1. MnNiPdSe6 (P312): r²SCAN+rVV10 (remark: not the ground state) formation enthalpy -0.43 eV/atom
2. Ga₂O₃ (R3̄): r²SCAN lowest zone-center optical phonon frequency (negative if imaginary) 135.0 cm⁻¹, mean phonon thermal conductivity κ_ph at a temperature of 300 K 7.564 W/mK, κ_lat ⊥ c at 300 K 8.246 W/mK, κ_L,c(300 K) 6.199 W/mK, average κ_L at 300 K (isotopically pure) 7.589 W/mK; vs lab value: Ga2O3 (β, C2/m): thermal conductivity = 21 W/(m K)
3. LaAuGa6 (P4/mmm), -1% biaxial strain in the (100) plane: r²SCAN c 7.633 Å, density 8.027 g/cm^3, mean distance to the closest neighbouring atom 2.640 Å, minimum distance from Au to its nearest neighbors 2.620 Å, distance from Au to its farthest first-shell neighbor 2.648 Å, lattice strain perpendicular to the (100) planes 1.106 %
4. NiAgCu₂ (I4̄m2): vdW-DF calculated band gap 0.00 eV
5. RbHgAuS₂ (Cmme): HSE06 density 6.258 g/cm^3, mean distance to the closest neighbouring atom 2.601 Å, length of lattice vector a 6.973 Å, cell length b 13.64 Å, c 6.105 Å, ⟨d⟩ from the Hg site to its 4 NNs 2.614 Å
6. Ba₃La₄O₉ (R3): r²SCAN calculated smallest valence-to-conduction band gap at the same k-point 3.328 eV
7. CsK₃Ag₂As₂ (Pm): HSE06 (remark: doubtful) hole conductivity effective mass (directional harmonic mean) 2.823 m_0
8. PdTe (Cmcm): SOGGA DOS within ~0.4 eV of E_F 0.500 states/eV per atom
9. YPd₂Al₃ (P6/mmm): MACE-MPA-0 (machine-learned potential) (remark: without LO-TO splitting) highest optical phonon frequency at Γ 390 cm⁻¹
10. Ca₂In₂S₅ (P3̄m1): vdW-DF2 lowest zone-center optical phonon frequency (negative if imaginary) 30.39 cm⁻¹
11. HfTiV4 (F-43m): r²SCAN density 7.686 g/cm^3, mean distance to the closest neighbouring atom 2.682 Å, length of lattice vector a 7.190 Å, ⟨d⟩ from the Ti site to its 16 NNs 3.015 Å
12. Ba₂LuZrO₆ (C2/m): MS-B86bl calculated band gap 0.00 eV
13. ScB3N4 (P-4m2): HSE06 formation enthalpy -0.87 eV/atom
14. ZrTe₂ (Fd3̄m), on the lattice of TiTe2: GGA-PBEsol lowest zone-center optical phonon frequency (negative if imaginary) 63.65 cm⁻¹
15. Cd₅SeTe₄ (I4̄): GGA-PBEsol hole conductivity effective mass (directional harmonic mean) 0.136 m_0, polycrystalline shear modulus in the Voigt-Reuss-Hill approximation 14.37 GPa, Hill-averaged Young's modulus 38.80 GPa, second-order elastic constant C11 58.93 GPa, second-order elastic constant C12 33.26 GPa
16. Y₂In₃Al₃ (Pmmm): optB88-vdW average volume per atom 22.3 Å^3/atom
17. Cd4Zn3S5Te2 (R3m), at 3 GPa: HSE06 average volume per atom 24.3 Å^3/atom
18. Cu2Ga2S3Te (P3m1): HSE06+D3(BJ) formation enthalpy -0.30 eV/atom
19. CsMgBiBr₆ (P312): GGA-PBEsol lowest zone-center optical phonon frequency (negative if imaginary) 25.83 cm⁻¹
20. ZrAg₅ (Cmmm): r²SCAN average volume per atom 18.2 Å^3/atom
21. Au2HgGeTe4 (I-42m): LDA formation enthalpy -0.04 eV/atom
22. BaSrW₂O₈ (I4̄m2): r²SCAN (remark: doubtful) hole conductivity effective mass (directional harmonic mean) 2.557 m_0
23. Cd₆Zn₂SSe₇ (P3m1): MACE-MPA-0 (machine-learned potential) polycrystalline shear modulus in the Voigt-Reuss-Hill approximation 15.21 GPa, Hill-averaged Young's modulus 40.92 GPa, second-order elastic constant C11 63.81 GPa, second-order elastic constant C12 35.66 GPa, second-order elastic constant C13 28.89 GPa, second-order elastic constant C33 83.12 GPa
24. matlockite (PbFCl) (P4/nmm): r²SCAN calculated smallest valence-to-conduction band gap at the same k-point 3.902 eV; vs lab value: band gap = 5.2 eV (single crystal, reflection spectroscopy)
25. Au2Br3Cl (Pm): rev-vdW-DF2 DOS within ~0.2 eV of E_F 0.723 states/eV per atom
26. YScF6 (Fm-3m): GGA-PBEsol ν_VRH 0.319
27. ZrTi₃Si₄ (Cm), +2% uniaxial strain along [100], other dimensions held: GGA-PBEsol lowest zone-center optical phonon frequency (negative if imaginary) 158.2 cm⁻¹
28. 2H-SiC, +2.4% uniaxial strain along [1-100]: SevenNet-l3i5 (machine-learned potential) strain-induced change in total energy 6.087 meV per atom, uniaxial stress (tension positive) 7.811 GPa
29. TiNb₂Ga (P4₂/mmc): HSE06 formation enthalpy -0.27 eV/atom
30. CsCd₄P₂As (P4/mmm): HSE06 average volume per atom 27.3 Å^3/atom
31. TiVMo₂O₆ (R3): CHGNet 0.3.0 (machine-learned potential) (remark: doubtful: it relaxed to a cell whose proportions differ from the given one's by over 8%) lowest zone-center optical phonon frequency (negative if imaginary) 106.5 cm⁻¹
32. AgAl2O3Cl (Cm): HSE06 CBM effective mass 0.41 m_0